1. cubic Pd (Fm3̄m, cubic): r²SCAN density of states within about 0.2 eV of the Fermi energy 2.147 states/eV per atom, mean Fermi velocity ⟨vF⟩ 2.791 10⁵ m/s
2. tetragonal BaSrTa₂O₆ (P4/mmm, tetragonal), in the BaSrRu₂O₆ lattice: GGA-PBE (remark: doubtful) density of states within about 0.2 eV of the Fermi energy 0.227 states/eV per atom
3. tetragonal ThNi₂Ge₂ (I4/mmm, tetragonal), under biaxial strain of +0.75% in the (001) plane: GGA-PBEsol density of states within about 0.2 eV of the Fermi energy 0.552 states/eV per atom, ΔE vs. the undeformed cell 1.412 meV/atom, half-trace of the in-plane stress tensor (compression negative) 1.712 GPa
4. rhombohedral Li₃Ag₃Sn₂ (R3m, rhombohedral), uniaxially strained by +1% along [11̄00]: rSCAN density of states within about 0.2 eV of the Fermi energy 0.245 states/eV per atom
5. hexagonal SiSn (P6₃/mmc, hexagonal): revPBE density of states within about 0.2 eV of the Fermi energy 0.518 states/eV per atom, mean Fermi velocity ⟨vF⟩ 10.56 10⁵ m/s
6. WPt₂Se₆, 2D sheet, in the WPt₂S₆ lattice: GGA-PBE (remark: doubtful: the average over energy may be far from the value at the Fermi level itself, and can even change the other way) density of states within about 0.2 eV of the Fermi energy 0.661 states/eV per atom
7. PbRuAs2 (R3m), at 4 GPa: rSCAN density of states within about 0.2 eV of the Fermi energy 0.689 states/eV per atom, mean Fermi velocity ⟨vF⟩ 4.254 10⁵ m/s
8. trigonal SnPtSe₄ (P3̄m1, trigonal), under biaxial strain of -1% in the (0001) plane: r²SCAN density of states within about 0.2 eV of the Fermi energy 0.091 states/eV per atom
9. cubic Li₂Sn (Fm3̄m, cubic), in the Mg₂Sn lattice: GGA-PBEsol density of states within about 0.2 eV of the Fermi energy 0.718 states/eV per atom, mean Fermi velocity ⟨vF⟩ 5.998 10⁵ m/s
10. TiSnS2Se2 (P3m1): rev-vdW-DF2 density of states within about 0.2 eV of the Fermi energy 0.119 states/eV per atom
11. trigonal ZrSi₃C₂Ge₂ (P3m1, trigonal): LDA density of states within about 0.2 eV of the Fermi energy 0.337 states/eV per atom
12. tetragonal La₂CrFeO₆ (P4/mmm, tetragonal): GGA-PBE (remark: not the ground state) density of states within about 0.2 eV of the Fermi energy 0.458 states/eV per atom, near-EF spin polarization 10.56 %, maximum spin magnetic moment on a single atom 2.800 Bohr magnetons
13. TaMo3N4 (R-3m), at 6 GPa: GGA-PBEsol density of states within about 0.2 eV of the Fermi energy 0.645 states/eV per atom
14. orthorhombic PtAgCuAl (Pmmm, orthorhombic), under biaxial strain of -1% in the (001) plane: GGA-PBE density of states within about 0.2 eV of the Fermi energy 0.370 states/eV per atom, mean Fermi velocity ⟨vF⟩ 7.078 10⁵ m/s, ΔE vs. the undeformed cell 2.079 meV/atom, half-trace of the in-plane stress tensor (compression negative) -2.360 GPa
15. monoclinic Pt₂Pd₂GeSi₃ (Pm, monoclinic), uniaxially strained by -0.75% along [010]: GGA-PBE density of states within about 0.2 eV of the Fermi energy 0.274 states/eV per atom
16. L12 AuAg₃ (Pm3̄m, cubic): rSCAN (remark: doubtful) density of states within about 0.2 eV of the Fermi energy 0.256 states/eV per atom
17. trigonal IrPt₂Ni₂Si₄ (P3m1, trigonal): GGA-PBE density of states within about 0.2 eV of the Fermi energy 0.433 states/eV per atom
18. tetragonal Zr₂CN (P4/mmm, tetragonal): r²SCAN density of states within about 0.2 eV of the Fermi energy 0.237 states/eV per atom, mean Fermi velocity ⟨vF⟩ 8.479 10⁵ m/s
19. orthorhombic YRu₂RhSi₂ (Cmmm, orthorhombic), [100]–[001] shear strain: +1.12%: LDA density of states within about 0.2 eV of the Fermi energy 0.663 states/eV per atom
20. cubic Hf₃TiN₄ (Pm3̄m, cubic), under biaxial strain of +2% in the (111) plane: r²SCAN density of states within about 0.2 eV of the Fermi energy 0.371 states/eV per atom, ΔE vs. the undeformed cell 12.90 meV/atom, half-trace of the in-plane stress tensor (compression negative) 9.702 GPa
21. MoCrSi2 (P21), +1.6% biaxial strain in the (100) plane: LDA+SOC density of states within about 0.2 eV of the Fermi energy 0.940 states/eV per atom
22. L12 Pd₃Fe: r²SCAN density of states within about 0.2 eV of the Fermi energy 0.618 states/eV per atom, mean Fermi velocity ⟨vF⟩ 3.874 10⁵ m/s, near-EF spin polarization -48.47 %, maximum spin magnetic moment on a single atom 3.504 Bohr magnetons [experiment: ordered moment 3 μB (for Fe, a preliminary value, reduced to 0 K, by neutron diffraction, on an ordered as-cast sample)]
23. TaSi4C3Ge2 (P3m1), at 1 GPa: LDA density of states within about 0.2 eV of the Fermi energy 0.297 states/eV per atom
24. Pt3PdGeSi3 (Pm): optB88-vdW density of states within about 0.2 eV of the Fermi energy 0.266 states/eV per atom
25. tetragonal CuGaSi (P4/nmm, tetragonal), under biaxial strain of -1.5% in the (001) plane: r²SCAN density of states within about 0.2 eV of the Fermi energy 0.238 states/eV per atom
26. monoclinic SnSi₃C₂Ge₂ (Cm, monoclinic), under biaxial strain of +0.5% in the (010) plane: GGA-PBE density of states within about 0.2 eV of the Fermi energy 0.256 states/eV per atom, ΔE vs. the undeformed cell 0.371 meV/atom, half-trace of the in-plane stress tensor (compression negative) 0.843 GPa
27. TiTaO4 (P-4m2), at 8 GPa: GGA-PBEsol density of states within about 0.2 eV of the Fermi energy 0.734 states/eV per atom, near-EF spin polarization 80.16 %, maximum spin magnetic moment on a single atom 0.655 Bohr magnetons
28. SiIn (F-43m): LDA density of states within about 0.2 eV of the Fermi energy 0.701 states/eV per atom, mean Fermi velocity ⟨vF⟩ 6.711 10⁵ m/s
29. hexagonal SnPF (P6̄m2, hexagonal): GGA-PBEsol density of states within about 0.2 eV of the Fermi energy 0.321 states/eV per atom, mean Fermi velocity ⟨vF⟩ 7.866 10⁵ m/s
30. trigonal WSnTe₄ (P3m1, trigonal): LDA+SOC density of states within about 0.2 eV of the Fermi energy 0.745 states/eV per atom
31. orthorhombic CuIn (Imma, orthorhombic): GGA-PBE density of states within about 0.2 eV of the Fermi energy 0.295 states/eV per atom, mean Fermi velocity ⟨vF⟩ 10.32 10⁵ m/s
32. orthorhombic Fe₄PtPdNi₂ (Pmm2, orthorhombic): r²SCAN density of states within about 0.2 eV of the Fermi energy 0.613 states/eV per atom, near-EF spin polarization -57.84 %, maximum spin magnetic moment on a single atom 3.294 Bohr magnetons